When ZrTa (P4/mmm) is calculated with PBE, the a-axis lattice constant is 2.920 Å, the c-axis lattice parameter is 4.819 Å, the crystal density is 11.00 g/cm^3 and the mean nearest-neighbour (NN) spacing is 2.920 Å.
When SnGeSi6 (Cm) (-0.8% biaxial strain in the (010) plane) is calculated with PBE, the a-axis lattice constant is 13.15 Å, the b-axis length is 4.013 Å, the c-axis lattice parameter is 6.869 Å, the crystal density is 3.349 g/cm^3, the mean nearest-neighbour (NN) spacing is 2.392 Å and the shortest bond length from Ge to its first coordination sphere is 2.377 Å.
When Mg2Cd3ZnTe6 (C222) (+0.5% uniaxial strain along [100]) is calculated with r2SCAN, the a-axis lattice constant is 6.489 Å, the b-axis length is 19.34 Å, the c-axis lattice parameter is 6.423 Å, the crystal density is 5.014 g/cm^3, the mean nearest-neighbour (NN) spacing is 2.753 Å and the shortest bond length from Te to its first coordination sphere is 2.670 Å.
When hexagonal CsMgCl3 is calculated with PBE, the a-axis lattice constant is 7.447 Å, the c-axis lattice parameter is 6.259 Å, the crystal density is 2.912 g/cm^3, the mean nearest-neighbour (NN) spacing is 2.760 Å, the shortest bond length from Cs to its first coordination sphere is 3.728 Å and the longest Cs–neighbour distance in the first coordination sphere is 3.899 Å. When it is measured, a = 7.26, c = 6.18 Å (single crystal, single-crystal X-ray diffraction) and the density is 3.09 g/cm³ (hexagonal, CsNiCl3 type, single crystal, X-ray density).
When TiSiN2O (Cc) is calculated with PBE, the a-axis lattice constant is 9.606 Å, the b-axis length is 5.846 Å, the c-axis lattice parameter is 5.127 Å, the crystal density is 2.767 g/cm^3, the mean nearest-neighbour (NN) spacing is 1.719 Å and the lattice parameter β (conventional cell) is 90.07 deg.
When ScHfMo2Ga2 (Amm2) ([010] axis strained uniaxially by -3%) is calculated with PBEsol, the a-axis lattice constant is 8.713 Å, the b-axis length is 5.074 Å, the c-axis lattice parameter is 9.194 Å, the crystal density is 9.066 g/cm^3, the mean nearest-neighbour (NN) spacing is 2.687 Å and the shortest bond length from Mo to its first coordination sphere is 2.433 Å.
We ran PBEsol on Ti3SeS2 (Cm) (+0.8% uniaxial strain along [100]) and found that its a-axis lattice constant is 8.694 Å, its b-axis length is 3.260 Å, its c-axis lattice parameter is 6.529 Å, its crystal density is 5.250 g/cm^3, its mean nearest-neighbour (NN) spacing is 2.454 Å and its shortest bond length from S to its first coordination sphere is 2.422 Å.
When Ta2InSnS4 (P-6m2) is calculated with PBEsol, the a-axis lattice constant is 3.285 Å, the c-axis lattice parameter is 34.92 Å, the crystal density is 7.365 g/cm^3, the mean nearest-neighbour (NN) spacing is 2.540 Å, the shortest bond length from Sn to its first coordination sphere is 2.777 Å and the longest Sn–neighbour distance in the first coordination sphere is 2.801 Å.
When Ta2WCo9 (R3m) ([0001] axis strained uniaxially by -0.75%) is calculated with PBEsol, the a-axis lattice constant is 5.078 Å, the c-axis lattice parameter is 18.28 Å, the crystal density is 13.13 g/cm^3, the mean nearest-neighbour (NN) spacing is 2.448 Å, the shortest bond length from Ta to its first coordination sphere is 2.526 Å and the longest Ta–neighbour distance in the first coordination sphere is 2.573 Å.
When NbRh (P4/mmm) is calculated with PBEsol, the a-axis lattice constant is 2.828 Å, the c-axis lattice parameter is 3.831 Å, the crystal density is 10.61 g/cm^3 and the mean nearest-neighbour (NN) spacing is 2.769 Å. Measurements on NbRh (P4/mmm) find a = 2.842, c = 3.809 Å (diffraction).
We ran PBE on a freestanding sheet of VSe2 and found that its a-axis lattice constant is 3.349 Å, its mean nearest-neighbour (NN) spacing is 2.495 Å and its thickness t measured between outermost atomic centres is 3.153 Å.
We ran rev-vdW-DF2 on MnFeSe2 (P-4m2) and found that its a-axis lattice constant is 3.541 Å, its c-axis lattice parameter is 5.775 Å, its crystal density is 6.162 g/cm^3, its mean nearest-neighbour (NN) spacing is 2.375 Å, its shortest bond length from Fe to its first coordination sphere is 2.375 Å and its longest Fe–neighbour distance in the first coordination sphere is 2.504 Å.